{"compound": "Bi1 Ca4 Sn1", "space_group": "P4mm, No. 99", "system": "same cell size and shape as Ca₄AlBi", "method": "r²SCAN", "density of states N(E) averaged over approximately EF ± 0.2 eV [states/eV per atom]": 0.702}
{"compound": "Br2 Cl3 F3", "space_group": "Cm, No. 8", "system": "-3.6% strain applied along the [010] axis", "method": "PBE+D3(BJ)", "energy difference ΔE with respect to the unstrained lattice [meV atom⁻¹]": 2.100, "axial stress under uniaxial loading (tensile positive) [GPa]": -0.584}
{"compound": "ordered Sc₀.₇₅Al₀.₂₅N", "space_group": "P4̄3m, No. 215", "system": "ε = +1.5% along [110], all other strain components zero", "method": "GLLB-SC", "effective mass of electrons [m₀]": 0.43}
{"compound": "Co7 Ru1", "space_group": "Cmm2, No. 35", "method": "GGA-PBEsol", "remark": "doubtful: it includes the strain energy of another functional's geometry", "E_form [eV/atom]": 0.08}
{"compound": "O4 Ru1 Ta1", "space_group": "P2₁/c, No. 14", "method": "MACE-MPA-0 (machine-learned potential)", "E_form [eV/atom]": -1.96}
{"compound": "In1 Sb1 Se2 Te1", "system": "2D form, biaxially strained in plane by +0.5%", "method": "PET-OMAD-S (machine-learned potential)", "lowest zone-center optical phonon frequency (negative if imaginary) [cm-1]": 32.85}
{"compound": "Zn1 Zr3", "space_group": "Pmm2, No. 25", "method": "GGA-PBE", "remark": "without LO-TO splitting", "maximum zone-center phonon frequency (no LO-TO splitting) [cm-1]": 180}
{"compound": "ordered Ge₂.₅Si₀.₅N₄", "space_group": "I4̄, No. 82", "system": "+2% (001) biaxial strain, out-of-plane dimension fixed", "method": "LAK", "theoretical band gap [eV]": 2.74}
{"compound": "Cu1 Ni1", "space_group": "P6̄m2, No. 187", "system": "same cell size and shape as PdNi", "method": "LDA (VWN)", "remark": "doubtful", "density of states N(E) averaged over approximately EF ± 0.2 eV [states/eV per atom]": 1.075}
{"compound": "Al1 B1 N2", "space_group": "P6̄m2, No. 187", "method": "PBEsol0", "theoretical direct gap Eg,dir [eV]": 4.261}
{"compound": "F4 Na1 Y1", "space_group": "R3̄m, No. 166", "method": "DFT-LDA", "E_form [eV/atom]": -3.89, "expt.": "F4 Na1 Y1 (alloy, P-6): formation enthalpy = -2311 kJ/mol (298 K, oxide melt solution calorimetry)"}
{"compound": "N1 W1", "space_group": "P6₃/mmc, No. 194", "system": "(0001) in-plane biaxial strain of +3%", "method": "DFT-LDA", "density of states N(E) averaged over approximately EF ± 0.2 eV [states/eV per atom]": 0.344}